{"formula": "orthorhombic CsAgCl₂", "xc": "DFT (PBE)", "average electron effective mass [mₑ]": 0.40}
{"formula": "monoclinic InGa₂P₃", "sg": "Cm, no. 8", "xc": "DFT (PBEsol)", "hole effective mass m_h* harmonically averaged over directions [mₑ]": 0.234}
{"formula": "NbSe₂ (niobium diselenide)", "case": "sheet, uniaxial Δa/a_0 = +3%, with a the shortest lattice vector", "xc": "r2SCAN meta-GGA", "work function [eV]": 5.05}
{"formula": "anti-CdCl2-type Cs2O", "sg": "R-3m", "xc": "r2SCAN meta-GGA", "a [Å]": 4.188, "length of lattice vector c [Å]": 20.29, "mass per unit volume [g/cm^3]": 4.556, "⟨d_NN⟩ [Å]": 2.851, "smallest first-neighbour distance of cesium [Å]": 2.851, "longest center-to-vertex distance in the Cs coordination polyhedron [Å]": 2.851, "experimental value": "a = 4.256, c = 18.99 Å (X-ray powder diffraction), density = 4.65 g/cm³"}
{"formula": "hexagonal BN (boron nitride)", "sg": "P6̄m2, no. 187", "case": "+3% equibiaxial strain in (0001)", "xc": "r2SCAN+rVV10", "perpendicular strain ε_⊥ along the (0001) normal [%]": 0.106}
{"formula": "LuTa3O9", "sg": "P21/m", "case": "-2.25% biaxial strain in the (100) plane", "xc": "DFT (PBEsol)", "theoretical smallest direct gap [eV]": 3.629}
{"formula": "orthorhombic MgHgF₄", "sg": "Cmmm, no. 65", "case": "+1.6% equibiaxial strain in (100)", "xc": "DFT (PBE)", "theoretical energy band gap [eV]": 2.02}
{"formula": "tetragonal AlNbO₄ (aluminum niobate)", "sg": "I4₁/a, no. 88", "xc": "DFT (PBEsol)", "hole effective mass m_h* harmonically averaged over directions [mₑ]": 1.020}
{"formula": "cubic Sc₃La", "sg": "Fm3̄m, no. 225", "xc": "vdW-DF-cx", "remark": "without LO-TO splitting", "maximum zone-center phonon frequency (no LO-TO splitting) [1/cm]": 193}
{"formula": "goethite (HFeO₂)", "sg": "Pnma, no. 62", "xc": "DFT (PBE)", "longest center-to-vertex distance in the H coordination polyhedron [Å]": 0.990}
{"formula": "MgCdZn2O4", "sg": "P-42m", "xc": "SevenNet-0 (machine-learned potential)", "remark": "without LO-TO splitting", "maximum zone-center phonon frequency (no LO-TO splitting) [1/cm]": 493}
{"formula": "tetragonal CdMnTe₂", "sg": "I4̄2d, no. 122", "xc": "PET-OMat-S (machine-learned potential)", "remark": "not the ground state", "average volume per atom [Å³/atom]": 34.0}
{"formula": "monoclinic Gd₅Sb₂O₁₀Br", "sg": "C2/m, no. 12", "xc": "PBE+U", "largest atomic spin magnetic moment [μ_B]": 6.840}
{"formula": "CsCl-type MgAg", "xc": "DFT (PBEsol)", "bulk modulus B_0 [GPa]": 72, "experimental value": "bulk modulus = 68.6 GPa (beta', single crystal, 77 K, from single-crystal elastic constants)"}
{"formula": "tetragonal Cd₆S₃Se₂Te", "sg": "P4/mmm, no. 123", "case": "cell parameters taken from Sn₆S₃Se₂Te", "xc": "DFT (PBE)", "⟨d_NN⟩ [Å]": 2.825, "average distance from the Cd site to its 6 nearest neighbors [Å]": 3.014}
{"formula": "tetragonal Fe₃PtNi₄", "sg": "P4/mmm, no. 123", "case": "uniaxial strain ε = +1% along [001]", "xc": "MACE-MPA-0 (machine-learned potential)", "average volume per atom [Å³/atom]": 12.0}
{"formula": "tetragonal YAlN₂", "sg": "P4/mmm, no. 123", "xc": "DFT (PBE)", "formation energy [eV per atom]": -1.00}
{"formula": "monoclinic AlScN₂", "sg": "C2/m, no. 12", "xc": "DFT (PBE)", "formation energy [eV per atom]": -1.45}
{"formula": "WC-type molybdenum phosphide", "case": "uniaxial strain ε = +0.8% along [112̄0]", "xc": "r2SCAN meta-GGA", "N(E) within ~0.2 eV of E_F [states/eV per atom]": 0.386, "average band velocity magnitude at E_F [10⁵ m/s]": 6.263}
{"formula": "monoclinic CuFe₁₁O₁₇", "sg": "Cm, no. 8", "xc": "PBE+U", "average volume per atom [Å³/atom]": 13.2}
{"formula": "orthorhombic Co₃NiSi₈", "sg": "Cmmm, no. 65", "case": "uniaxial strain ε = -2% along [010]", "xc": "DFT (PBEsol)", "N(E) within ~0.4 eV of E_F [states/eV per atom]": 0.257, "elastic strain energy [meV atom⁻¹]": 2.421, "uniaxial tensile stress (negative in compression) [GPa]": -3.089}
{"formula": "cubic Fe₃Sb", "sg": "Pm3̄m, no. 221", "xc": "r2SCAN meta-GGA", "N(E) within ~0.2 eV of E_F [states/eV per atom]": 0.494, "average band velocity magnitude at E_F [10⁵ m/s]": 4.922, "electron spin polarization in an energy window around E_F [%]": -33.84, "largest atomic spin magnetic moment [μ_B]": 2.731}
{"formula": "Ba2ZrTiO6", "sg": "P4/mmm", "xc": "DFT (PBE)", "average volume per atom [Å³/atom]": 14.1}
{"formula": "trigonal WTi₃N₄", "sg": "P3̄m1, no. 164", "xc": "DFT-LDA", "N(E) within ~0.2 eV of E_F [states/eV per atom]": 0.417}